Computed values

| Formula | Symmetry | System | Theory | Remark | Result | expt. |
|---|---|---|---|---|---|---|
| ordered Sn0.5Ge0.5Te | - | two-dimensional (2D) nanosheet | vdW-DF2 | doubtful | IP 4.9 eV | - |
| Hg2Mg4S2Te3Se | Cm, #8 | - | HSE06 | - | calculated VBM–CBM gap 1.1 eV | - |
| YNi4In | F-43m | - | PBEsol | - | electronic density of states near the Fermi level (within about 0.4 eV) 0.772 states/eV per atom | - |
| BeMgCdSSe2 | Pmm2, #25 | superlattice period 1 + 1 | PBEsol | - | calculated VBM–CBM gap 1.7 eV | - |
| CaNiPdGeSi | Pma2, #28 | superlattice period 2 + 2 | HISS | - | calculated VBM–CBM gap 0.0 eV | - |
| Rh3Ir | I4/mmm, #139 | - | PBEsol | - | V/N 14 Å3/atom | - |
| IrGe | P63/mmc, #194 | - | PBEsol | - | electronic density of states near the Fermi level (within about 0.4 eV) 0.352 states/eV per atom | - |
| VCoSiGe | Pmm2 | 1 + 1 superlattice | HSE06 | - | formation energy -0.2 eV/atom | - |
| SrCaF4 | P4/mmm | 3 + 3 superlattice | rev-vdW-DF2 | - | calculated VBM–CBM gap 6.7 eV | - |
| BaHOCl | P63mc, #186 | - | PBEsol+D3(BJ) | - | formation energy -2.4 eV/atom | BaCl2Ba(OH)2 (phase not stated): formation enthalpy -1824.4 kJ/mol, or -2.3636 eV/atom (298 K) |
| ordered Ta0.5Nb1.5CoNi | Cm, #8 | superlattice period 2 + 2 | r2SCAN | - | electronic density of states near the Fermi level (within about 0.4 eV) 0.834 states/eV per atom | - |
| wolframite-type MgMoO4 | - | - | SCAN | - | calculated VBM–CBM gap 2.9 eV | MgMoO4 (C2/m): band gap 4.97 eV (single crystal, optical absorption edge) |
| ordered Na2Si0.5Ge0.5O3 | Cm, #8 | superlattice period 1 + 1 | r2SCAN | - | V/N 13 Å3/atom | - |
| Pd2Pt2CoNi | P4mm, #99 | superlattice period 1 + 1 | PBEsol | - | net spin moment 0.7 μB per atom | - |
| VRuNiPt | Pmmm, #47 | - | rSCAN | - | electronic density of states near the Fermi level (within about 0.4 eV) 0.934 states/eV per atom | - |
| TaVSi4 | P4/mmm, #123 | superlattice period 1 + 1 | BLYP | doubtful: it includes the strain energy of another functional's geometry | formation energy 0.0 eV/atom | - |
| ordered AlSb0.5As0.5 | Cmmm, #65 | superlattice period 1 + 1 | EV93 | - | directional harmonic mean hole mass ⟨1/mh*⟩⁻¹ 0.369 m₀; median of the energy distribution of optical transitions 4.168 eV | - |
| LaZrCo2SiGe | P2/m, #10 | superlattice period 1 + 1 | PBEsol | - | V/N 18 Å3/atom | - |
| LaRuGe | P4/nmm, #129 | - | HSE06 | - | electronic density of states near the Fermi level (within about 0.4 eV) 0.577 states/eV per atom; Hill-averaged shear modulus GH 41.13 GPa; modulus of elasticity (Hill average) 103.6 GPa; C11 179.3 GPa; C12 66.36 GPa; C13 36.94 GPa | - |
| ordered AgBr0.5I0.5 | - | two-dimensional (2D) nanosheet, bilayer, 0° twist, I at the hollow site | SCAN | doubtful | IP 6.3 eV | - |
| HfSnPb | C2/m, #12 | superlattice period 2 + 2 | rMS-RPBEl | - | electronic density of states near the Fermi level (within about 0.4 eV) 0.421 states/eV per atom | - |
| Hf2Ni8AgHg | P-4m2, #115 | superlattice period 1 + 1 | r2SCAN | - | formation energy -0.3 eV/atom | - |
| Fe2Pt2NiAuCu2 | P-4m2, #115 | superlattice period 1 + 1 | SevenNet-l3i5 (machine-learned potential) | - | formation energy -0.1 eV/atom | - |
| TiCrAu10 | Pmmm, #47 | superlattice period 1 + 1 | PBEsol+DMFT | - | calculated VBM–CBM gap 0.0 eV | - |